According to PET-OMAD-S (machine-learned potential), Al$_{3}$Nb$_{5}$ (I4/mcm) has a shear modulus (Hill average) of 70.14 GPa, a Young's modulus (Hill average) of 180.8 GPa, an elastic constant C11 of 266.0 GPa, an elastic constant C12 of 78.18 GPa, an elastic constant C13 of 84.90 GPa and an elastic constant C33 of 259.4 GPa.
At the PET-OMat-S (machine-learned potential) level, CuIr$_{2}$Pd (F222) shows a shear modulus (Hill average) of 99.44 GPa, a Young's modulus (Hill average) of 262.7 GPa, an energy of mixing from IrCu and IrPd in the I41/amd structure of -29.97 meV/atom, a Poisson's ratio (Hill average) of 0.321, a longitudinal speed of sound in a polycrystal of 4.798 km/s and a transverse speed of sound in a polycrystal of 2.463 km/s.
At the PET-OMat-S (machine-learned potential) level, Ta3Nb4CN6 (P3m1) shows a shear modulus (Hill average) of 204.8 GPa, a Young's modulus (Hill average) of 506.4 GPa, an elastic constant C11 of 583.1 GPa, an elastic constant C12 of 181.7 GPa, an elastic constant C13 of 154.2 GPa and an elastic constant C33 of 747.3 GPa.
At the SevenNet-l3i5 (machine-learned potential) level, Hf3ZrMo4Si4 (Pm) shows a shear modulus (Hill average) of 56.92 GPa, a Young's modulus (Hill average) of 152.9 GPa, a highest zone-centre vibration of the computed cell of 373.9 cm⁻¹, an energy of mixing from HfMoSi and ZrMoSi in the Pnma structure of 0.165 meV/atom, a Poisson's ratio (Hill average) of 0.343 and a longitudinal speed of sound in a polycrystal of 5.072 km/s.
Experimentally, O3SrTi (Pm-3m) has a shear modulus of 117 GPa (perovskite, isotropic aggregate value), a Young's modulus of 267 GPa, a C11 of 315.6 GPa (cubic, single crystal, 298 K), a C12 of 100.64 GPa (cubic, single crystal, 298 K), a C44 of 123.6 GPa (cubic, single crystal) and a Poisson's ratio of 0.226 (perovskite, 298 K, Hill average of single-crystal elastic constants, ultrasonic pulse). According to rigid-ion Morse (force field), cubic O$_{3}$SrTi has a shear modulus (Hill average) of 96.32 GPa, a Young's modulus (Hill average) of 242.8 GPa, an elastic constant C11 of 255.1 GPa, an elastic constant C12 of 125.9 GPa, an elastic constant C44 of 125.9 GPa and a Poisson's ratio (Hill average) of 0.261.
According to MACE-MPA-0 (machine-learned potential), Ti2Ni2Sn (P42/mnm) has a shear modulus (Hill average) of 55.20 GPa, a Young's modulus (Hill average) of 146.1 GPa, an elastic constant C11 of 219.9 GPa, an elastic constant C12 of 111.2 GPa, an elastic constant C13 of 95.90 GPa and an elastic constant C33 of 200.1 GPa.
At the PET-MAD-S 1.6 (machine-learned potential) level, BiGe$_{2}$Na$_{2}$SbTe$_{6}$ (Cm) shows a shear modulus (Hill average) of 19.68 GPa, a Young's modulus (Hill average) of 49.00 GPa, a highest zone-centre vibration of the computed cell of 166.6 cm⁻¹, an energy of mixing from NaGeBiTe3 and NaGeSbTe3 in the P3m1 structure of 0.181 meV/atom, a Poisson's ratio (Hill average) of 0.245 and a longitudinal speed of sound in a polycrystal of 3.163 km/s.
According to PET-OMat-S (machine-learned potential), Al$_{8}$CuFeIr$_{4}$ (Pmmm) has a shear modulus (Hill average) of 77.47 GPa, a Young's modulus (Hill average) of 200.1 GPa, a highest zone-centre vibration of the computed cell of 437.5 cm⁻¹, an energy of mixing from FeIr2Al4 and CuIr2Al4 in the P4/mmm structure of -3.282 meV/atom, a Poisson's ratio (Hill average) of 0.291 and a longitudinal speed of sound in a polycrystal of 5.466 km/s.
According to PET-OMAD-S+D3(BJ) (machine-learned potential), BaAgBiS3 (P21/m) has a shear modulus (Hill average) of 27.69 GPa, a Young's modulus (Hill average) of 70.43 GPa, a Poisson's ratio (Hill average) of 0.272, a longitudinal speed of sound in a polycrystal of 3.740 km/s, a transverse speed of sound in a polycrystal of 2.094 km/s and an elastic Debye temperature of 240.2 K.
According to HSE06+D3, Be$_{6}$S$_{5}$Se (P31m) has a shear modulus (Hill average) of 20.81 GPa, a Young's modulus (Hill average) of 52.58 GPa, an energy of mixing from BeSe and BeS in the P-3m1 structure of 2.934 meV/atom and a Poisson's ratio (Hill average) of 0.263.
At the MACE-MPA-0 (machine-learned potential) level, CdMg$_{2}$O$_{3}$ (C2/c) shows a shear modulus (Hill average) of 73.18 GPa, a Young's modulus (Hill average) of 186.0 GPa, a Poisson's ratio (Hill average) of 0.271, a longitudinal speed of sound in a polycrystal of 6.670 km/s, a transverse speed of sound in a polycrystal of 3.741 km/s and an elastic Debye temperature of 556.3 K.
At the SevenNet-0+D3(BJ) (machine-learned potential) level, AgCuF6 (R-3) shows a shear modulus (Hill average) of 11.23 GPa, a Young's modulus (Hill average) of 29.22 GPa, an elastic constant C11 of 34.89 GPa, an elastic constant C12 of 8.04 GPa, an elastic constant C13 of 24.38 GPa and an elastic constant C33 of 65.54 GPa.
According to PET-OMat-S (machine-learned potential), Au$_{3}$In$_{2}$Sb (Cmcm) has a shear modulus (Hill average) of 10.71 GPa, a Young's modulus (Hill average) of 30.42 GPa, a Poisson's ratio (Hill average) of 0.421, a longitudinal speed of sound in a polycrystal of 2.662 km/s, a transverse speed of sound in a polycrystal of 0.985 km/s and an elastic Debye temperature of 116.0 K.
At the r²SCAN level, Al$_{3}$As$_{2}$InP$_{2}$ (Pmm2) shows a shear modulus (Hill average) of 43.74 GPa, a Young's modulus (Hill average) of 110.6 GPa, an energy of mixing from InAl3As4 and InAl3P4 in the Pmm2 structure of 7.984 meV/atom, a Poisson's ratio (Hill average) of 0.264, a Vickers hardness (empirical estimate) of 6.605 GPa and a longitudinal speed of sound in a polycrystal of 6.069 km/s.
According to rev-vdW-DF2, Se$_{2}$Zr (R$\bar{3}$m) has a shear modulus (Hill average) of 15.15 GPa, a Young's modulus (Hill average) of 39.26 GPa, an elastic constant C11 of 107.4 GPa, an elastic constant C12 of 22.93 GPa, an elastic constant C13 of 9.50 GPa and an elastic constant C33 of 35.08 GPa.
According to EAM (force field), Co$_{3}$Cu$_{2}$Ni$_{5}$ (P3m1) has a shear modulus (Hill average) of 67.62 GPa, a Young's modulus (Hill average) of 177.3 GPa, an elastic constant C11 of 273.9 GPa, an elastic constant C12 of 134.1 GPa, an elastic constant C13 of 81.63 GPa and an elastic constant C33 of 270.3 GPa.
At the WC level, CuAu-ordered CuInS$_{2}$ shows a shear modulus (Hill average) of 25.76 GPa, a Young's modulus (Hill average) of 69.53 GPa, an elastic constant C11 of 123.4 GPa, an elastic constant C12 of 43.05 GPa and an elastic constant C13 of 65.68 GPa.
According to PET-OMat-S+D3(BJ) (machine-learned potential), Bi4Sb2S2Te7 (P1) has a shear modulus (Hill average) of 17.18 GPa, a Young's modulus (Hill average) of 44.62 GPa and a Poisson's ratio (Hill average) of 0.298.
According to PET-OMAD-S (machine-learned potential), Ti2TaSiGe5 (C2) has a shear modulus (Hill average) of 94.54 GPa, a Young's modulus (Hill average) of 230.1 GPa, a highest zone-centre vibration of the computed cell of 332.6 cm⁻¹, an energy of mixing from Ti2TaGe6 and Ti2TaSi6 in the C222 structure of 3.790 meV/atom, a Poisson's ratio (Hill average) of 0.217 and a longitudinal speed of sound in a polycrystal of 5.696 km/s.
According to PET-MAD-S 1.6 (machine-learned potential), Zr2Zn2GaAl (P-6m2) has a shear modulus (Hill average) of 71.29 GPa, a Young's modulus (Hill average) of 174.1 GPa, an elastic constant C11 of 207.8 GPa, an elastic constant C12 of 64.80 GPa, an elastic constant C13 of 65.82 GPa and an elastic constant C33 of 141.7 GPa.
According to SevenNet-l3i5 (machine-learned potential), B$_{2}$CoFeLa (I$\bar{4}$m2) has a shear modulus (Hill average) of 42.95 GPa, a Young's modulus (Hill average) of 113.0 GPa, a Poisson's ratio (Hill average) of 0.316, a longitudinal speed of sound in a polycrystal of 4.887 km/s, a transverse speed of sound in a polycrystal of 2.535 km/s and an elastic Debye temperature of 353.2 K.
At the PET-OMAD-S (machine-learned potential) level, CHf$_{3}$P (Cmcm) shows a shear modulus (Hill average) of 108.5 GPa, a Young's modulus (Hill average) of 268.6 GPa, a highest zone-centre vibration of the computed cell of 649.0 cm⁻¹, a Poisson's ratio (Hill average) of 0.237, a longitudinal speed of sound in a polycrystal of 5.053 km/s and a transverse speed of sound in a polycrystal of 2.966 km/s.
At the MACE-MPA-0 (machine-learned potential) level, Mn$_{5}$Nb$_{4}$Zr (P4/mmm) shows a shear modulus (Hill average) of 73.71 GPa, a Young's modulus (Hill average) of 197.2 GPa, an elastic constant C11 of 358.9 GPa, an elastic constant C12 of 129.3 GPa, an elastic constant C13 of 132.3 GPa and an elastic constant C33 of 321.0 GPa.
According to EAM (force field), Ag$_{2}$CoCu$_{2}$ (I4/mmm) has a shear modulus (Hill average) of 36.48 GPa, a Young's modulus (Hill average) of 99.31 GPa, an elastic constant C11 of 170.8 GPa, an elastic constant C12 of 73.26 GPa, an elastic constant C13 of 111.5 GPa and an elastic constant C33 of 140.4 GPa.
According to vdW-DF2, Cs2MgI4 (I4/mmm) has a shear modulus (Hill average) of 4.79 GPa, a Young's modulus (Hill average) of 12.84 GPa, an elastic constant C11 of 21.87 GPa, an elastic constant C12 of 7.06 GPa, an elastic constant C13 of 9.39 GPa and an elastic constant C33 of 25.90 GPa.
At the PBEsol0 level, Ag$_{2}$Br$_{4}$Hg (I$\bar{4}$) shows a shear modulus (Hill average) of 4.17 GPa, a Young's modulus (Hill average) of 11.24 GPa, an elastic constant C11 of 16.06 GPa, an elastic constant C12 of 12.69 GPa, an elastic constant C13 of 10.04 GPa and an elastic constant C33 of 13.62 GPa.
According to MACE-MPA-0 (machine-learned potential), Si$_{6}$V$_{2}$W (C222) has a shear modulus (Hill average) of 166.4 GPa, a Young's modulus (Hill average) of 410.3 GPa, a Poisson's ratio (Hill average) of 0.233, a longitudinal speed of sound in a polycrystal of 8.575 km/s, a transverse speed of sound in a polycrystal of 5.062 km/s and an elastic Debye temperature of 711.9 K.
Experiment gives Y2O3 (Ia-3) a shear modulus of 69.6 GPa (ceramic, 298 K, extrapolated to zero porosity), a Poisson's ratio of 0.298 (293 K) and a transverse speed of sound of 3.67 km/s (polycrystal, 99.99% dense, ultrasonic pulse-echo). Experiment gives Y2O3 (cubic, Ia-3) a Young's modulus of 173 GPa, a longitudinal speed of sound of 6.66 km/s (polycrystal, 298 K, resonance) and a Debye temperature of 465 K (single crystal). At the HSE level, Gd2S3-type Y2O3 (Pnma) shows a shear modulus (Hill average) of 73.39 GPa, a Young's modulus (Hill average) of 189.5 GPa, a Poisson's ratio (Hill average) of 0.291, a longitudinal speed of sound in a polycrystal of 6.505 km/s, a transverse speed of sound in a polycrystal of 3.530 km/s and an elastic Debye temperature of 502.2 K.
According to Stillinger-Weber (force field), Cd2Zn3S2Se3 (R3m) has a shear modulus (Hill average) of 34.27 GPa, a Young's modulus (Hill average) of 87.86 GPa, an elastic constant C11 of 116.2 GPa, an elastic constant C12 of 44.68 GPa, an elastic constant C13 of 40.81 GPa and an elastic constant C33 of 119.8 GPa.
At the GGA-PBEsol level, BiGdO$_{4}$ (P2$_{1}$/c) shows a shear modulus (Hill average) of 58.88 GPa, a Young's modulus (Hill average) of 152.4 GPa, a largest spin moment on one atom of 6.851 μB, a Poisson's ratio (Hill average) of 0.294, a longitudinal speed of sound in a polycrystal of 4.807 km/s and a transverse speed of sound in a polycrystal of 2.595 km/s.
At the PET-OMat-S (machine-learned potential) level, CoNi$_{12}$PdPt$_{2}$ (Fmm2) shows a shear modulus (Hill average) of 71.20 GPa, a Young's modulus (Hill average) of 190.9 GPa, a highest zone-centre vibration of the computed cell of 267.2 cm⁻¹, an energy of mixing from PtCoNi6 and PtPdNi6 in the Pmm2 structure of -2.907 meV/atom, a Poisson's ratio (Hill average) of 0.341 and a longitudinal speed of sound in a polycrystal of 5.156 km/s.
At the PET-OMat-S (machine-learned potential) level, HgMg$_{3}$Se$_{3}$Te (R3m) shows a shear modulus (Hill average) of 14.39 GPa, a Young's modulus (Hill average) of 38.64 GPa, a highest zone-centre vibration of the computed cell of 276.0 cm⁻¹, an energy of mixing from Mg3HgTe4 and Mg3HgSe4 in the P-43m structure of 10.56 meV/atom, a Poisson's ratio (Hill average) of 0.343 and a longitudinal speed of sound in a polycrystal of 3.660 km/s.